Computed values

MS-PBEl predicts that Ta4Cu5 in I4/mmm has a DOS near EF (about ±0.2 eV) of 0.639 states/eV per atom.

mBEEF gives PtS2 (platinum disulfide) in Pnnm, no. 58 (in the unit cell of NiS2) a DOS near EF (about ±0.2 eV) of 0.586 states/eV per atom.

AM05 predicts that Ca2MoO5 in I4mm, no. 107 has a V/N of 18 Å^3/atom.

PBEsol gives Mg4SeTe4Zn in Cm, no. 8 (+0.75% isotropic strain within the (001) plane) a strain energy per atom of 0.527 meV atom⁻¹ and a mean in-plane stress σ∥ (positive = tensile) of 0.380 GPa.

Experiment gives BaBiO3 (C2/m) a volume of 16.51 Å³/atom (diffraction). WC predicts that BaBiO3 in Pm-3m has a V/N of 17 Å^3/atom.

r²SCAN predicts that AgAlSr2 in P2_1/m, no. 11 has a Debye temperature from elastic constants of 178.3 K.

r2SCAN+D3(BJ) gives C2As2F12N2Te4 in P21/c (at 2 GPa) a unit-cell parameter a of 6.247 Å, a unit-cell edge length b of 10.14 Å, a cell length c of 12.59 Å, a D_calc of 4.233 g/cc, a mean nearest-neighbour (NN) spacing of 1.799 Å and a shortest C nearest-neighbour distance of 1.155 Å.

LDA predicts that Ge4Ni3Y2Zn in P-4m2, no. 115 (under 4 GPa) has a theoretical energy gap of 0.0 eV.

WC predicts that As2Ca2CsK in P4mm, no. 99 has an electron effective mass of 0.22 m₀.

PET-OMat-S+D3(BJ) (machine-learned potential) gives Ga4AlPN6 in R3 a minimum optical phonon frequency ω_min at the Γ point (imaginary modes negative) of 112.0 1/cm.

LDA gives TiPt5P in P4/mmm (+2% biaxial strain in the (001) plane) a DOS near EF (about ±0.2 eV) of 0.667 states/eV per atom.

r2SCAN+rVV10 predicts that TaMo2Te6 in P-6m2 has a formation energy from the elements of -0.3 eV per atom.

SevenNet-l3i5 (machine-learned potential) predicts that Ba2GeS2Se2 in P2_1/m, no. 11 (remark: without LO-TO splitting) has a highest phonon wavenumber at q = 0 (without LO–TO splitting) of 350 1/cm.

PBEsol gives CoInPd2 in P4/mmm, no. 123 a longitudinal sound speed in the polycrystalline material of 4.735 km s⁻¹, an aggregate shear-wave velocity VS of 2.307 km s⁻¹ and a Debye temperature from elastic constants of 314.1 K.

HSE06 gives MgY2S3 in P-3m1 a formation energy from the elements of -2.0 eV per atom.

PBEsol predicts that AlB2N2P in Imm2, no. 44 has a D_calc of 3.323 g/cc, a mean nearest-neighbour (NN) spacing of 1.724 Å, a unit-cell parameter a of 2.634 Å, a unit-cell edge length b of 9.922 Å, a cell length c of 4.115 Å and a mean bond length between the P site and its 8 nearest neighbours of 2.421 Å.